Calculated properties

* Zr$_{3}$SiO$_{8}$ [No. 25], in the Zr$_{3}$TiO$_{8}$ lattice: DFT (LDA) avg. NN distance r$_{NN}$ 1.912 angstrom, ⟨d⟩ from the Si site to its 4 NNs 1.808 angstrom
* Ga$_{4}$N$_{3}$Sb [No. 156]: DFT-r2SCAN formation enthalpy -0.37 eV/atom
* anatase-type stannic oxide, -4.5% equibiaxial strain in (100): HSE06@PBE calculated band gap 3.84 eV [experiment: unstrained SnO2 (P42/mnm): band gap 3.3 eV (powder, diffuse-reflectance absorption edge)]
* Si$_{6}$CGe$_{5}$ [No. 156], -1.5% equibiaxial strain in (0001): GFN1-xTB (tight binding) mean atomic volume 20.5 A^3/atom
* Cd3Se2Te [P63mc]: PET-OMat-S (machine-learned potential) energy relative to the P3m1 ordering with 33% unlike pairs 0.039 meV/atom
* YSc$_{2}$InN$_{4}$ [No. 47]: MACE-MPA-0 (machine-learned potential) formation enthalpy -1.29 eV/atom
* HfTa$_{3}$C$_{4}$ [No. 221]: DFT-r2SCAN mean atomic volume 11.4 A^3/atom
* Zn$_{2}$STe [No. 115]: DFT-PBE (remark: without LO-TO splitting) highest optical phonon frequency at Γ 248 cm⁻¹
* MgZnSiO4 [C2/m], -3% uniaxial strain along [010], other dimensions held: DFT-r2SCAN effective mass of electrons 0.39 m₀
* Co$_{3}$Ni$_{3}$P$_{2}$As$_{4}$ [No. 8], +0.8% equibiaxial strain in (010): DFT-r2SCAN DOS near E$_{F}$ (about ±0.4 eV) 0.428 states/eV per atom
* InGaSb2N4 [Pm], on the lattice of InGaAl2N4: DFT-r2SCAN calculated band gap 0.00 eV
* WMo$_{3}$S$_{6}$Se$_{2}$ [No. 8], pressurized to 6 GPa: PBE+D3(BJ) mean atomic volume 16.5 A^3/atom
* lutetium(III) chloride (LuCl$_{3}$) [No. 176], in the LaCl$_{3}$ lattice: DFT-PBEsol min. optical phonon freq. at Γ (imag. as negative) 36.11 cm⁻¹, mean electronic dielectric constant ε$_{∞}$ 3.788, n$_{avg}$ (long-wavelength limit, mean over directions) 1.946, birefringence (n$_{e}$ − n$_{o}$) 0.100
* Ca$_{2}$CoAg [No. 123]: DFT (LDA) DOS near E$_{F}$ (about ±0.2 eV) 0.971 states/eV per atom, avg. Fermi velocity v$_{F}$ 2.477 10⁵ m/s, spin polarization near the Fermi level -56.91 %, largest atomic spin magnetic moment 0.755 μ_B
* Cu2SiO4 [I41/amd]: MACE-MPA-0 (machine-learned potential) (remark: doubtful: it relaxed to a cell whose proportions differ from the given one's by over 8%) elastic stiffness coefficient c$_{44}$ 29.21 GPa, Poisson's ratio (Voigt–Reuss–Hill average) 0.310, polycrystalline P-wave velocity 5.605 km s⁻¹, polycrystalline shear wave velocity 2.940 km s⁻¹, Debye temperature derived from elastic moduli 431.4 K
* MoW2N3 [I4/mmm]: DFT-PBE DOS near E$_{F}$ (about ±0.2 eV) 0.312 states/eV per atom
* lithium tetrafluoroaluminate (LiAlF$_{4}$) [No. 65]: DFT-PBEsol formation enthalpy -3.37 eV/atom
* In$_{2}$GaAlS$_{6}$ [No. 187], pressurized to 2 GPa: DFT-PBE calculated E$_{g}$^dir 0.364 eV
* ZnTe [F-43m], +3% uniaxial strain along [110]: DFT-PBE ΔE vs. the undeformed cell 4.495 meV/atom, uniaxial stress σ (positive in tension) 1.666 GPa
* TiTaCo6 [P4/mmm], +1.5% biaxial strain in the (100) plane: DFT-PBE c lattice constant 7.359 angstrom, crystal density 9.994 g/cm³, avg. NN distance r$_{NN}$ 2.548 angstrom, distance from titanium to the closest atom in its first coordination shell 2.541 angstrom, longest Ti–neighbour distance in the first coordination sphere 2.584 angstrom, strain perpendicular to the (100) plane -1.765 %
* B2 TiRu: revPBE DOS near E$_{F}$ (about ±0.2 eV) 0.254 states/eV per atom, avg. Fermi velocity v$_{F}$ 7.310 10⁵ m/s
* Cu$_{2}$AlGaO$_{4}$ [No. 44], +1% equibiaxial strain in (001): DFT-PBEsol ΔE vs. the undeformed cell 2.596 meV/atom, ⟨σ$_{∥}$⟩ (tension positive) 4.201 GPa
* ThIr$_{2}$Si$_{2}$ [No. 129], +3% biaxial (001) strain at constant perpendicular cell length: LAK DOS near E$_{F}$ (about ±0.2 eV) 0.422 states/eV per atom
* Mg4SnSiO8 [F-43m]: DFT-PBEsol (remark: without LO-TO splitting) highest optical phonon frequency at Γ 778 cm⁻¹
* zirconium tetrabromide (ZrBr$_{4}$) [No. 13], -3% equibiaxial strain in (001): r2SCAN+D3(BJ) (remark: doubtful) effective mass of electrons 3.02 m₀
* titania (TiO$_{2}$) [No. 180]: DFT-r2SCAN (remark: doubtful) direction-averaged hole mass m$_{h}$ (harmonic mean) 1.701 m₀ [experiment: TiO2 (anatase, I41/amd): hole mass 0.8 m_e]
* MnPdNi$_{6}$ [No. 123]: DFT-PBE net magnetic moment μ 0.84 μB/atom
* Lu2ScTl9 [P-3m1]: PET-MAD-S 1.6 (machine-learned potential) formation enthalpy -0.18 eV/atom
* Cd$_{2}$FeClBr$_{5}$ [No. 156], -2.25% biaxial (0001) strain at constant perpendicular cell length: rVV10 avg. NN distance r$_{NN}$ 2.715 angstrom, distance from chlorine to the closest atom in its first coordination shell 2.668 angstrom, longest Cl–neighbour distance in the first coordination sphere 2.668 angstrom
* AlGaO$_{3}$ [No. 161]: DFT-r2SCAN calculated band gap 4.81 eV [experiment: AlGaO3 (alloy, R-3c): band gap 6.45 eV (film, XPS energy-loss onset)]
* HfGe$_{2}$Si$_{3}$N$_{8}$ [No. 6], +1.6% biaxial (100) strain at constant perpendicular cell length: DFT-PBEsol (remark: doubtful) direction-averaged hole mass m$_{h}$ (harmonic mean) 1.539 m₀
* Ta2VC3 [Immm]: DFT-PBEsol cell parameter a 3.083 angstrom, unit cell dimension b 4.366 angstrom, c lattice constant 9.232 angstrom, crystal density 12.00 g/cm³, avg. NN distance r$_{NN}$ 2.158 angstrom, distance from carbon to the closest atom in its first coordination shell 2.148 angstrom